Simulation summary

According to PBE+D3(BJ), a sheet of NbWReS₆ (space group Cm) (number of layers: 2) (remark: doubtful) has an electron affinity of 4.37 eV.
According to PBE, a neutral antimony vacancy (site 5 of 5) in In₂Ga₃Sb₅ (space group Cm) (cell size N_atoms = 30) has a calculated gap between filled and empty levels of 0.000 eV.
According to r²SCAN+D4, the (001) surface plane of NaCl-type AlAs (film 10.5 angstroms in thickness) has a surface energy of 0.57 J/m².
According to PBE+D3(BJ), a germanium-on-indium substitution (site 1 of 3) in In₃GaSe₃S (space group P3m1) (ε_biaxial = +3%, strain plane (0001) in the ordered-cell basis, doping level 1/12) has a lattice constant a of 4.036 Å, a lattice constant c of 16.07 Å, a mean distance from the doped site to its 4 nearest neighbours of 2.622 Å and a change in volume per atom of -0.144 %.
According to PBE, ε-TaN (space group P-62m) has a lattice constant a of 5.232 Å, a lattice constant c of 2.922 Å, a density of 14.02 g/cm³, a mean distance to the nearest neighbour of 2.094 Å and a shortest distance between two atoms of 2.053 Å. When it is measured, a = 5.196, c = 2.911 Å (powder, diffraction) and the density is 14.36 g/cm³ (hexagonal, theoretical (X-ray) density).
At the PBEsol level, TiCo₆Si₆ (space group P6/mmm) shows a calculated band gap of 0.00 eV.
According to PBE+D3, a sheet of BN has an ionization energy of 5.82 eV.
At the MACE-MPA-0 (machine-learned potential) level, PtNiGeSi (space group P2₁/m) (remark: without LO-TO splitting) shows a highest zone-center phonon of 327 cm⁻¹.
According to optB88-vdW, a carbon-on-nitrogen substitution in cubic Si₃N₄ (dopant: C, 12.5%) has a calculated widest gap near the Fermi level of 2.056 eV and a calculated gap between filled and empty levels of 0.000 eV. In experiments on undoped Si3N4 (cubic spinel, Fd-3m), the band gap is 4.8 eV (powder, soft X-ray absorption and emission spectroscopy).
According to PBEsol, Na₃Y₂InS₆ (space group C2/m) has a bulk modulus of 49 GPa.
At the PBE+D3(BJ) level, a sheet of HfZrS2Se2 (space group P2/m) (1 layer) shows an ionization energy of 5.76 eV.
According to r2SCAN, HfSnO4 (space group P21/c) has a lattice constant a of 5.777 Å, a lattice constant b of 4.790 Å, a lattice constant c of 5.763 Å, a density of 8.128 g/cm³, a mean distance to the nearest neighbour of 2.064 Å and a β of the conventional cell of 112.2 °.